- Fe2GeO5 [P-1]: r2SCAN+U ΔH_f -1.75 eV per atom
- Ni8Pd3As4 [Fm-3m], interstitial He atom (He_i): r2SCAN meta-GGA (remark: with the framework broken) binding energy of a single interstitial He atom -2.97 eV
- famatinite (Cu3SbS4): GGA-PBEsol average volume per atom 18.9 Å^3/atom [measured: volume 19.55 Å³/atom (diffraction)]
- Zr2Se [P63/mmc]: r2SCAN meta-GGA bulk modulus 112 GPa
- ScZr2Sn [Cmcm]: r2SCAN meta-GGA ΔH_f -0.41 eV per atom
- Hg2CdSe2S [Cm]: r2SCAN+rVV10 ΔH_f -0.39 eV per atom
- chalcopyrite MgSnAs2, (110)-oriented surface, against: GaAs: band alignment in G0W0 (on r2SCAN's bands) limiting band-offset barrier for carriers from GaAs (G₀W₀) -0.32 eV
- Ba3SrNb2O9 [P6_3/m], pair: Ba Sr: a learned potential lowest energy to swap two atoms with a machine-learned force field (MLFF-optimized cells, not reoptimized by DFT) 0.78 eV, E(lowest other ordering) − E(crystal) from an ML potential (ML-relaxed cells without DFT relaxation, smallest cells only unless clearly negative in another) 15 meV atom⁻¹
- scheelite SrWO4: a hybrid's calculation of manganese's light (HSE06 ΔSCF on r2SCAN+U's structure, scaled to measurement) Mn²⁺ emission energy 2.29 eV
- Rb2Zn3F8 [R-3m]: r2SCAN+rVV10 shear modulus G 16 GPa, E-modulus 44 GPa
- chalcopyrite BeSiAs2: HSEsol ΔH_f -0.31 eV per atom
- Y2Rh3Ge [R-3m], (01-12)-oriented surface: r2SCAN meta-GGA (remark: on (01−12), next to Rh and Y) DFT-r2SCAN energy of side-by-side H2 dissociation products -0.51 eV
- LiScO2 [I4_1/amd]: r2SCAN meta-GGA ΔH_f -3.25 eV per atom
- TaRh [P4/mmm], (201) surface: GGA-PBEsol surface energy 2.94 J m⁻²
- Ni8Ir [I4/mmm]: r2SCAN meta-GGA ρ_calc 11.06 g/cc, decomposition energy ΔE_d (compound minus competing phases) 10 meV atom⁻¹, cohesive energy 4.92 eV per atom, total density of states (TDOS) at E_F 1.01 per eV per atom
- Y2ZrN3 [P-3m1]: r2SCAN meta-GGA ρ_calc 6.33 g/cc, decomposition energy ΔE_d (compound minus competing phases) 6 meV atom⁻¹, cohesive energy 6.69 eV per atom, total density of states (TDOS) at E_F 0.18 per eV per atom
- Sr23BeHf4O32 [Cm]: r2SCAN0 ΔH_f -3.15 eV per atom
- Ni3Al15Ge4 [Im-3m], (321)-oriented surface, spin polarization neglected: r2SCAN meta-GGA surface energy 1.28 J m⁻²
- Bi2O2Se [I4/mmm], (001)-oriented surface: r2SCAN+rVV10 (remark: about 1.2 eV less on a face of like energy) semi-local DFT electron affinity (EA) 4.79 eV, semilocal ionization energy 5.66 eV [measured: Bi2O2Se (I4/mmm): ionisation energy 5.1 eV (n-type, valence band level)]
- NbCoSi [Pnma]: r2SCAN meta-GGA Wulff shape elongation 1, Wulff shape flatness 1.03, Wulff area fraction of the main facet family 33.6 %, mean specific surface energy of the Wulff polyhedron 2.80 J m⁻², E_f of a 5 nm nanoparticle -0.402 eV per atom, sphericity of the Wulff shape 0.96
- Cd2SnSiAs4 [I-4], substitutional P on the Si site (P_Si): a hydrogen-like model (on r2SCAN+rVV10's band mass) (remark: a hydrogen-like estimate) E_C − E_D (HSE06) 0.00 eV, distance of the deepest charge transition level from the closer band edge, calculated with HSE06 0.00 eV
- Zr3BeO [Cmcm], (130)-oriented surface: r2SCAN meta-GGA work function φ 3.77 eV
- Pd5Au7 [C2/m]: r2SCAN+rVV10 net spin moment 0.00 μB per atom
- RbInO2 [R-3m]: r2SCAN+rVV10 average volume per atom 15.3 Å^3/atom